Computed values

When rhombohedral RhCo (R-3m) (-1% uniaxial deformation along [1-100]) is calculated with PBEsol, the mean ε_trans is 0.267 %. We ran PBEsol on monoclinic Zn2GeSiN4 (Pc) (uniaxial strain ∥ [001]: +2.4%, transverse dimensions constant) and found that its nearest-neighbor distance averaged over all atoms is 1.856 angstrom, its shortest Si nearest-neighbour distance is 1.761 angstrom and its maximum first-shell bond length around silicon is 1.788 angstrom. Experiment gives unstrained CsNiCl3 (hexagonal, P63/mmc) an ordered moment of 1 μB (for Ni, 1.6 K). We ran r2SCANh on CsNiCl3 (P63/mmc) (-1.2% uniaxial strain along [0001]) and found that its maximum site-projected spin moment is 1.633 μB. We ran MACE-MPA-0 (machine-learned potential) on monoclinic Mn2Rh2SbBi3 (Pm) and found that its modulus of rigidity (Hill average) is 33.36 GPa and its polycrystalline Young's modulus (Hill) is 87.27 GPa. We ran PBE+D3 on tetragonal PbSrSn2O6 (I-42m) and found that its conduction-band effective mass is 0.43 mₑ. We ran PBEsol on trigonal MoTa2 (P-3m1) (lattice parameters set to NbTa2 values) and found that its wavenumber of the lowest-lying optical phonon at the Brillouin zone centre (negative if imaginary) is 115.0 cm⁻¹. When SnCuO2 (P4mm) is calculated with rVV10 (remark: doubtful), the DOS at EF is 0.444 states/eV per atom and the Fermi velocity averaged over the Fermi surface is 3.306 10⁵ m/s. As measured, unstrained ZrTiO4 (alloy, Pbcn) has a band gap of 3.65 eV (diffuse reflectance at room temperature). We ran HSE06 on tetragonal ZrTiO4 (I-4m2) (under biaxial strain of +2% in the (001) plane) and found that its calculated bandgap is 3.58 eV. We ran PBE+U on monoclinic LiMnMo2O8 (C2/c) and found that its lattice parameter a is 9.406 angstrom, its lattice constant b is 11.76 angstrom, its lattice constant c is 4.906 angstrom and its β (conventional cell) is 92.40 °. When RbAgCuBr4 (P4/nmm) is calculated with MACE-MPA-0 (machine-learned potential), the modulus of rigidity (Hill average) is 9.57 GPa, the polycrystalline Young's modulus (Hill) is 24.09 GPa, the highest Γ-point phonon frequency of the simulation cell is 204.5 cm⁻¹, the ΔE relative to the I-4m2 configuration is 30.01 meV/atom, the Hill-averaged Poisson ratio is 0.258 and the polycrystalline longitudinal elastic wave velocity vl is 2.781 km s⁻¹. We ran PET-OMAD-S (machine-learned potential) on trigonal InGa2N2Sb (P3m1) and found that its ΔHf is -0.25 eV/atom. When tetragonal Na2Zn2SiSe (P4mm) (under biaxial strain of -1.5% in the (001) plane) is calculated with PBEsol, the strain perpendicular to the (001) plane is 0.947 %. We ran LDA on monoclinic Y6ScInN8 (C2/m) (-1.2% uniaxial deformation along [001]) and found that its ΔE vs. the undeformed cell is 1.860 meV/atom and its axial stress under uniaxial loading (tensile positive) is -3.602 GPa. We ran rigid-ion Morse (force field) on MgCoO2 (P3m1) (remark: not the ground state) and found that its modulus of rigidity (Hill average) is 31.41 GPa, its polycrystalline Young's modulus (Hill) is 86.52 GPa, its stiffness matrix element C11 is 170.6 GPa, its stiffness matrix element C12 is 111.3 GPa, its stiffness matrix element C13 is 98.68 GPa and its stiffness matrix element C33 is 124.0 GPa. We ran PBE0 on cubic YRh3C (Pm-3m) (uniaxial strain ∥ [111]: +3%, transverse dimensions constant) and found that its calculated bandgap is 0.00 eV. We ran r²SCAN on TaNbO5 (P2/m) (-1% biaxial strain in the (100) plane) and found that its direction-averaged hole mass mh (harmonic mean) is 1.689 mₑ, its ΔE vs. the undeformed cell is 2.857 meV/atom and its mean in-plane stress σ∥ (positive = tensile) is -3.387 GPa.